Calculated properties

compound, symmetry, case, functional, remark, result, experiment
inverse spinel zinc orthostannate, "Imma, No. 74", -, "HSE06 with spin-orbit coupling, on the junction's k-mesh", -, "calculated band gap of the junction's crystal, with spin-orbit coupling 2.82 eV", -
Ca2CoSi2O7, P-421m, -, r²SCAN+U, -, "strongest infrared line 909 cm⁻¹; strength of the strongest infrared line 1530 km/mol per formula unit; strength per volume of all the infrared lines 47.77 km/mol per Å³; share of the strongest infrared line in the strength of all 21 %; highest vibration at Γ, without the longitudinal shift 1028 cm⁻¹", -
NiCa8, "Fm-3m, No. 225", -, r²SCAN, the magnetic order is undecided, magnetic moment 0.05 μB/atom, -
La3As2Se, "Immm, No. 71", -, r²SCAN, -, shear modulus 42 GPa; Young's modulus 106 GPa, -
AlCe3, "Pm-3m, No. 221", -, r²SCAN, -, largest atomic moment 1.09 μB; magnetisation 0.42 T; size of the spin polarisation at Fermi level 55 %; lead of parallel spins over the best other order 33 meV per magnetic atom, -
orthorhombic chromium monoboride, -, -, r²SCAN, -, volume 8.3 Å³/atom, volume = 8.55 Å³/atom (diffraction)
CrB-type vanadium monoboride, -, -, GGA-PBEsol, -, bulk modulus 290 GPa, -
In2Hf6N, "Fm-3m, No. 225", -, r²SCAN, -, volume 19.4 Å³/atom, -
Fe2AsP, "Pmc2_1, No. 26", -, r²SCAN, -, shear modulus 110 GPa; Young's modulus 252 GPa, -
RbPSe3, "P3_121, No. 152", -, r²SCAN+rVV10, -, magnetic moment 0.00 μB/atom, -
CuPt-ordered GaAlAs2, R3m, -, Boltzmann equation in the hybrid HSE06, -, "share of the lattice thermal conductivity that is tunnelling between modes at 300 K by the Boltzmann equation in HSE06 0.00 %; ratio of the best direction's lattice thermal conductivity to the worst's at 300 K by the Boltzmann equation in HSE06 1.18; lattice thermal conductivity in its worst direction at 300 K by the Boltzmann equation in HSE06 39.24 W/(m K); mean width of the phonons, as a share of their frequency, at 300 K by the Boltzmann equation in HSE06 0.30 %; mean lattice thermal conductivity in HSE06 at 300 K 44.0 W/(m K)", "Al0.5Ga0.5As (alloy, F-43m): thermal conductivity = 11 W/(m K) (alloy)"
Ag3SmTe3, "R-3, No. 148", -, r²SCAN+rVV10, -, bulk modulus 43 GPa, -
K2MoO4 (potassium molybdate), "C2/m, No. 12", -, the Bethe-Salpeter equation for an X-ray absorption spectrum (on r²SCAN's bands), at one of O's 3 sites, cross-section at the first peak of the O K edge by the Bethe-Salpeter equation 2.97 Mb, -
columbite calcium metaniobate, -, -, TASK, -, calculated band gap 4.71 eV, -
GaLa5Te4, "I4/m, No. 87", -, GGA-PBEsol, -, density 6.57 g/cm³; energy above competing phases 6 meV/atom; states at Fermi level 0.50 per eV per atom, -
BaRh2Ga2, Fddd, (111) surface, r²SCAN, -, work function 2.74 eV, -
TlSe-type TlInS2, I4/mcm, (100) surface, r²SCAN, -, surface energy 0.22 J/m2, -
InZnSr3, "P2_1/m, No. 11", -, r²SCAN, -, shear modulus 9 GPa; Young's modulus 23 GPa, -
Pd7MnGe2(101), "I4/mmm, No. 139", -, r²SCAN, -, work function 4.54 eV, -
Rh6FeB3, "Cm, No. 8", -, r²SCAN, -, depth of absorption at 30.4 nm by TDDFT 12.9 nm; depth of absorption at 58.4 nm by TDDFT 5.2 nm; reflectance at 30.4 nm by TDDFT 1.67 %; reflectance at 58.4 nm by TDDFT 22.08 %, -
Ti2Si2O7, "C2/m, No. 12", -, harmonic phonons in HSE06 (with PBEsol+U's Born charges), -, root-mean-square displacement of Ti along one axis at 298 K by HSE06 0.064 Å; mean frequency of Ti's vibrations by HSE06 287 cm⁻¹, -
Ca2OSe(001), "Pmmn, No. 59", -, r²SCAN, -, ionization potential 4.61 eV, -
FeCu2Na3O6, "C2/m, No. 12", -, Boltzmann equation in the hybrid HSE06, -, "share of the lattice thermal conductivity that is tunnelling between modes at 300 K by the Boltzmann equation in HSE06 4.34 %; mean width of the phonons, as a share of their frequency, in HSE06 at 300 K 1.5 %", -
AgTeO3, "P2_1/m, No. 11", -, DD-r²SCANH with spin-orbit coupling, -, calculated band gap 3.31 eV, -
Ga4SrO7, "C2/c, No. 15", -, r²SCANh, -, static dielectric constant 9.1, -
HfRhSr2O6, "P2_1/c, No. 14", -, r²SCAN, -, formation energy -2.75 eV/atom, -
Sn3ZnBa, "I4mm, No. 107", -, "the Boltzmann equation for a metal (on r²SCAN's electron-phonon coupling, with PBEsol's spin-orbit correction)", -, "mean free path of electrons at 300 K in r2SCAN, with any correction for spin-orbit coupling 7.2 nm; phonon-limited resistivity at 300 K 23.21 μΩ cm; resistivity at 300 K of a square wire 8 nm wide in r2SCAN, with any correction for spin-orbit coupling 26.5 μΩ cm; Drude lifetime of the electrons at 300 K in r2SCAN, with any correction for spin-orbit coupling 6.7 fs; ratio of the highest to the lowest resistivity by direction in r2SCAN, with any correction for spin-orbit coupling 9.94; phonon-limited resistivity at 300 K along the best direction in r2SCAN, with any correction for spin-orbit coupling 16.25 μΩ cm", -
ZrSnO4, Cmmm, -, "r²SCAN, of the electrons alone, at long wavelengths", -, birefringence 0.148; refractive index 2.078, -
Ti3Ge, "P6_3/mmc, No. 194", -, GGA-PBEsol, -, formation energy -0.46 eV/atom, -
Sn4Ni3, "C2/m, No. 12", -, r²SCAN, -, width of the hyperbolic range of photon energy 0.00 eV; chroma C* 4; lightness L* 79; redness a* 1; yellowness b* 4; least plasma energy over polarisations 3.54 eV, -
double perovskite NbLa2LiO6, -, -, r²SCAN+U, -, shear modulus 57 GPa; Young's modulus 144 GPa, -
CaWO4, I41/a, -, phonons at Γ and the response to a field (r²SCAN+U), -, "static permittivity, as AMSET was given it 10.5; polar phonon's effective energy 56 meV", -